Simulation summary

| Crystal | Space group | System | Method | Volume per atom [Å3/atom] | experimental value |
|---|---|---|---|---|---|
| Al₅As₃InP₃ | P3m1 | under 6 GPa | r2SCAN | 21.0 | - |
| C6H3F3 | C2/c | at 6 GPa | r²SCAN+D3(BJ) | 8.4 | C6H3F3 (C2/c) at ambient pressure: volume = 11.65 Å³/atom (233 K, diffraction) |
| Co₃Si₅W | I4̄m2 | - | HSE06 | 13.0 | - |
| S₄Se₂Ta₂W | P3m1 | - | r²SCAN+D3(BJ) | 20.4 | - |
| C4H8N2Te4 | C2/m | - | rVV10 | 16.5 | - |
| Co₂CrGa₂Ir₂Zn | P4mm | - | PBEsol | 12.4 | - |
| GeNa₂O₄Pb | I222 | - | HSE06 | 14.0 | - |
| PtCo3Pd | Imm2 | - | PBEsol | 12.4 | - |
| Li₃MgPt₄Zn₄ | Cm | - | r²SCAN+SOC | 13.9 | - |
| CSi₄ | I4̄m2 | - | PET-MAD-S 1.6 (machine-learned potential) | 15.6 | - |
| CdHgOTe | P4̄ | +0.75% (001) biaxial strain | r2SCAN | 24.7 | - |
| alpha-CF₄ | C2/c | under 3 GPa | r²SCAN+D3(BJ) | 10.4 | CF4 (C2/c) at ambient pressure: volume = 13.32 Å³/atom (diffraction) |
| F₆GaK₂Li | Fm3̄m | under 10 GPa | PET-OMAD-S+D3(BJ) (machine-learned potential) | 10.7 | - |
| PdSiZr | Pnma | - | PET-MAD-S 1.6 (machine-learned potential) | 16.4 | - |
| Cu6In2SnSb | Pmm2 | - | r2SCAN | 17.1 | - |
| STa | P6₃/mmc | - | LDA | 14.7 | - |